{"formula": "Zn2CdBa", "sg": "R3m", "xc": "PET-MAD-S 1.6 (machine-learned potential)", "atomic volume [Å^3/atom]": 27.1}
{"formula": "RuLa3Mg", "sg": "Pm-3m", "xc": "AM05", "atomic volume [Å^3/atom]": 33.0}
{"formula": "NiCo4", "sg": "Immm", "case": "biaxially strained by -0.8% in the (100) plane", "xc": "r2SCAN", "atomic volume [Å^3/atom]": 10.6}
{"formula": "AgBa2SbO6", "sg": "I4/m", "case": "uniaxial [001] strain of -1.2%", "xc": "SevenNet-0+D3(BJ) (machine-learned potential)", "atomic volume [Å^3/atom]": 14.8}
{"formula": "USbBi", "sg": "P4/nmm", "case": "+3.6% biaxial strain in the (001) plane", "xc": "PET-OMat-S (machine-learned potential)", "atomic volume [Å^3/atom]": 30.4}
{"formula": "Al5Co2Ru3", "sg": "R-3m", "xc": "PBEsol", "atomic volume [Å^3/atom]": 12.5}
{"formula": "Al2ZnPt2", "sg": "P-3m1", "case": "at 8 GPa", "xc": "rVV10", "atomic volume [Å^3/atom]": 16.0}
{"formula": "HgK2SiTe4", "sg": "P42/mcm", "case": "P-42m-ordered, unlike-pair fraction 0%", "xc": "r2SCAN", "atomic volume [Å^3/atom]": 32.3}
{"formula": "InNi2Co2U", "sg": "Imm2", "xc": "MACE-MPA-0 (machine-learned potential)", "atomic volume [Å^3/atom]": 14.5}
{"formula": "NiPt2Ta", "sg": "Pmmn", "xc": "HISS+SOC", "atomic volume [Å^3/atom]": 14.2}
{"formula": "Rh2GeAs", "sg": "Pmc21", "xc": "PBEsol", "atomic volume [Å^3/atom]": 15.1}
{"formula": "HfSi3C4", "sg": "Amm2", "xc": "r2SCAN", "atomic volume [Å^3/atom]": 11.7}
{"formula": "ReUB3", "sg": "P63/mmc", "experimental value": "volume 11.40 Å³/atom (diffraction)", "xc": "rMS-RPBEl", "atomic volume [Å^3/atom]": 11.2}
{"formula": "KRbP6", "sg": "P4/nbm", "xc": "HSE06", "atomic volume [Å^3/atom]": 33.6}
{"formula": "V2Mg3O8", "sg": "R-3m", "xc": "PET-OMAD-S (machine-learned potential)", "atomic volume [Å^3/atom]": 11.1}
{"formula": "CaMoF6", "sg": "Fm-3m", "xc": "vdW-DF-C09", "atomic volume [Å^3/atom]": 18.5}
{"formula": "NiCu4Pt2Rh", "sg": "I4/mmm", "xc": "HSE06", "atomic volume [Å^3/atom]": 12.9}
{"formula": "Ni5Al", "sg": "Cmmm", "xc": "PBEsol", "atomic volume [Å^3/atom]": 10.7}
{"formula": "wurtzite CdSe", "sg": "P63mc", "experimental value": "volume 28.05 Å³/atom (diffraction)", "xc": "r2SCAN", "atomic volume [Å^3/atom]": 28.9}
{"formula": "AlB2N2P", "sg": "P3m1", "xc": "BLYP", "atomic volume [Å^3/atom]": 9.8}
{"formula": "Zn4HgS5", "sg": "I-4", "xc": "PET-OMat-S+D3(BJ) (machine-learned potential)", "atomic volume [Å^3/atom]": 20.6}
{"formula": "AgLiNi4Zr4", "sg": "P4/mbm", "xc": "r2SCAN", "atomic volume [Å^3/atom]": 16.5}
{"formula": "TaP", "sg": "I41md", "case": "biaxially strained by +1.5% in the (100) plane", "xc": "MACE-MPA-0 (machine-learned potential)", "atomic volume [Å^3/atom]": 15.8}
{"formula": "RuNb2", "sg": "P-3m1", "xc": "r2SCAN", "atomic volume [Å^3/atom]": 16.4}
{"formula": "BiCaPO6", "sg": "P312", "xc": "HSE06", "atomic volume [Å^3/atom]": 12.3}
{"formula": "CoAuO2", "sg": "R-3m", "xc": "mBEEF", "atomic volume [Å^3/atom]": 10.9}
{"formula": "Ti2Mn3Al", "sg": "Cmmm", "xc": "PBEsol", "atomic volume [Å^3/atom]": 12.8}
{"formula": "BiMgKI6", "sg": "P312", "case": "biaxially strained by +1.5% in the (0001) plane", "xc": "r2SCAN", "atomic volume [Å^3/atom]": 44.8}
{"formula": "Sn2GeSeTe2", "sg": "P3m1", "case": "biaxially strained by -3% in the (0001) plane", "xc": "PBEsol", "atomic volume [Å^3/atom]": 27.2}
{"formula": "Cs3SO4H", "sg": "P-43m", "xc": "r2SCAN", "atomic volume [Å^3/atom]": 23.7}
{"formula": "Pt2Pb2SSe3", "sg": "P4mm", "xc": "PBEsol", "atomic volume [Å^3/atom]": 21.9}
{"formula": "HfMo4SiN2", "sg": "P-6m2", "xc": "HSE06", "atomic volume [Å^3/atom]": 13.5}